{"formula": "Mg2ZnO3", "sg": "I4/mmm", "case": "(001)-oriented surface, d_slab = 12.7 Å", "xc": "rigid-ion Morse (force field)", "specific surface energy [J m⁻²]": 1.1}
{"formula": "CuInSSe", "sg": "P3m1", "case": "(11-20)-oriented surface, d_slab = 6.0 Å", "xc": "MS2", "electron affinity [eV]": 4.4}
{"formula": "BeGeAs2", "sg": "P3m1", "case": "neutral H_i, supercell size: 36 atoms", "xc": "DFT (PBE)", "electronic DOS in a window of about ±0.4 eV centered on the Fermi energy [states/eV per atom]": 0.108}
{"formula": "fluorite-type CoSi2", "sg": "Fm-3m", "case": "(110) surface, 9.5 Å film", "xc": "WC", "work function φ [eV]": 5.0, "experiment": "CoSi2 (Fm-3m): work function = 4.62 eV (polycrystal)"}
{"formula": "KLiZnS2", "sg": "I-4m2", "case": "(100)-oriented surface, d_slab = 7.8 Å", "xc": "PBEsol+D3(BJ)", "computed direct band gap [eV]": 2.622}
{"formula": "trigonal Te", "sg": "P3121", "case": "(0001) surface, 15.9 Å film", "xc": "PET-OMat-S (machine-learned potential)", "specific surface energy [J m⁻²]": 0.4}
{"formula": "MgCd2Pr", "sg": "Fm-3m", "xc": "DFT (PBE)", "magnetic moment per atom [μ_B/atom]": 0.6}
{"formula": "MgCdSn2O6", "sg": "R3", "case": "neutral Cd vacancy, 40-atom cell, from the pure elements", "xc": "MACE-MPA-0 (machine-learned potential)", "E_form [eV]": 4.3}
{"formula": "AlCu", "sg": "P21/m", "case": "neutral Al vacancy (10-fold site), 32-atom cell, Cu-rich", "xc": "MACE-MPA-0 (machine-learned potential)", "E_form [eV]": 0.6}
{"formula": "In2Al2As3N", "sg": "P3m1", "xc": "PET-OMat-S (machine-learned potential)", "remark": "doubtful: the cell and its end members may not have kept one structure", "mixing enthalpy with respect to P3m1 InAlN2 and P3m1 InAlAs2 [meV atom⁻¹]": 170.7}
{"formula": "NaBi3", "sg": "P63/mmc", "xc": "DFT (PBEsol)", "unit cell dimension a [angstrom]": 6.954, "unit-cell parameter c [angstrom]": 5.592}
{"formula": "BaAl4", "sg": "I4/mmm", "case": "(100)-oriented surface, d_slab = 6.8 Å", "xc": "PBEsol+D3(BJ)", "work function φ [eV]": 3.7}
{"formula": "HfTiCu2Ge2", "sg": "I4mm", "case": "(100) surface, 3.7 Å film", "xc": "DFT (PBEsol)", "electronic DOS in a window of about ±0.2 eV centered on the Fermi energy [states/eV per atom]": 0.918}
{"formula": "LaPt3Ga2", "sg": "P6/mmm", "case": "Al substituting for Ga, 25% Al", "xc": "DFT (PBEsol)", "remark": "doubtful", "electronic DOS in a window of about ±0.4 eV centered on the Fermi energy [states/eV per atom]": 0.449}
{"formula": "Sc2In3AlN6", "sg": "P3m1", "case": "Ti_Sc (site 1 of 2), site fraction 1/6", "xc": "DFT (r2SCAN)", "computed width of the largest electronic gap close to E_F [eV]": 1.152, "computed electronic gap between occupied and empty levels [eV]": 0.000}
{"formula": "HfZrO4", "sg": "P21/m", "case": "(010) surface, 7.2 Å film", "xc": "DFT (PBE)", "mean nearest-neighbor separation [angstrom]": 2.023, "film thickness measured between the outermost atomic centers [angstrom]": 5.701, "minimum interatomic distance [angstrom]": 2.005}
{"formula": "cubic BaTiO3", "xc": "DFT (r2SCAN)", "volume [Å³ per atom]": 13, "experiment": "volume = 12.86 Å³/atom (diffraction)"}
{"formula": "OsSe2", "sg": "Pa-3", "case": "neutral Se vacancy, 24-atom cell", "xc": "rev-vdW-DF2", "electronic DOS in a window of about ±0.4 eV centered on the Fermi energy [states/eV per atom]": 0.264}
{"formula": "α-WO3", "sg": "P4/nmm", "case": "Ta_W, doped with 25% tantalum", "xc": "DFT (r2SCAN)", "computed width of the largest electronic gap close to E_F [eV]": 1.160, "computed electronic gap between occupied and empty levels [eV]": 0.000, "experiment": "undoped WO3 (phase not stated): band gap = 2.8 eV (indirect, approximate)"}
{"formula": "Ca3H2I4", "sg": "I4/mmm", "xc": "DFT (PBEsol)", "enthalpy of formation [eV/atom]": -1.2}
{"formula": "zinc-blende SiGe", "sg": "F-43m", "xc": "GFN1-xTB (tight binding)", "volume [Å³ per atom]": 23}
{"formula": "IrCoGe2", "sg": "P2_1", "xc": "PET-OMat-S (machine-learned potential)", "enthalpy of formation [eV/atom]": -0.2}
{"formula": "GaAl3Sb4", "sg": "R3m", "case": "(11-20) surface, 4.4 Å film", "xc": "DFT (LDA)", "electron affinity [eV]": 3.7}
{"formula": "beta-Si3N4", "sg": "P63/m", "case": "(0001) surface, 5.9 Å film", "xc": "DFT (PBE)", "specific surface energy [J m⁻²]": 2.6, "experiment": "Si3N4 (phase not stated): mean surface energy = 1.8 J/m² (clean powder)"}
{"formula": "TiGeSi", "sg": "Fdd2", "case": "(100)-oriented surface, d_slab = 6.1 Å", "xc": "PET-OMAD-S (machine-learned potential)", "specific surface energy [J m⁻²]": 2.0}
{"formula": "MnNi2Ge2", "sg": "Cmcm", "xc": "DFT (PBE)", "electronic DOS in a window of about ±0.2 eV centered on the Fermi energy [states/eV per atom]": 0.434, "spin polarization ratio near the Fermi energy [%]": 8.75, "largest local magnetic moment (spin contribution) [μB]": 3.369}
{"formula": "GeO", "sg": "P4/nmm", "case": "nanosheet, 1 monolayer", "xc": "r2SCAN+rVV10", "hole effective mass m_h* harmonically averaged over directions [mₑ]": 7.993}
{"formula": "SrCaTe2", "sg": "P4/mmm", "case": "(110)-oriented surface, d_slab = 16.2 Å", "xc": "DFT (PBEsol)", "specific surface energy [J m⁻²]": 0.3}
{"formula": "ScInAl2O6", "sg": "R3", "case": "neutral V_In, 40-atom cell, μ_i = μ_i(pure element)", "xc": "MACE-MPA-0 (machine-learned potential)", "E_form [eV]": 7.2}
{"formula": "AuCuSb", "sg": "Pmm2", "xc": "DFT (PBEsol)", "unit cell dimension a [angstrom]": 4.051, "lattice parameter b [angstrom]": 4.210, "unit-cell parameter c [angstrom]": 6.441}
{"formula": "Ge3Si5", "sg": "P1", "case": "Al_Ge (site 1 of 3), site fraction 1/12", "xc": "DFT (PBE)", "unit cell dimension a [angstrom]": 3.954, "lattice parameter b [angstrom]": 6.836, "unit-cell parameter c [angstrom]": 6.822, "doped-site bond distance d_avg, averaged over the 4 nearest neighbours [angstrom]": 2.451, "ΔV_atom/V_atom [%]": 0.371}
{"formula": "SnSiGe2", "sg": "Pmn2_1", "case": "(100)-oriented surface, 6.2 Å film with H-terminated surfaces", "xc": "DFT (PBE)", "ionization energy [eV]": 4.7}